Computed values

## BaSrMo2O8 in Pm
DSH results
calculated band gap: 7.6 eV
lab value: BaSrMo2O8 (alloy, I41/a): band gap 4.71 eV (nanostructure, UV-visible absorption)

## Ti3MoSi2 in Fmm2
DFT (PBEsol) results
volume: 15 Å³ per atom

## K$_2$LiNaSSe in #25
PET-OMAD-S (machine-learned potential) results
energy of mixing from K2Li2SSe and K2Na2SSe in the P4mm structure: 26.80 meV/atom

## AlAsBi$_4$Ga$_4$ in #160
HSE06 hybrid DFT results
density of states within about 0.2 eV of the Fermi level: 0.040 states/eV per atom

## TiZn in Pmma, on the lattice of TiAl
TM results
remark: doubtful: the cell isn't fully relaxed
density of states within about 0.4 eV of the Fermi level: 0.966 states/eV per atom

## ordered In$_{0.25}$Al$_{0.75}$Sb in #121, (100) biaxial strain, ε = +2%
HSE06 hybrid DFT results
calculated band gap: 1.4 eV

## Cs2AlH5 in P4/mmm
HSE06 hybrid DFT results
volume: 20 Å³ per atom

## stannite BeCu$_2$S$_4$Sn
r2SCAN meta-GGA results
lowest optical phonon at the zone centre (negative if imaginary): 84.00 cm⁻¹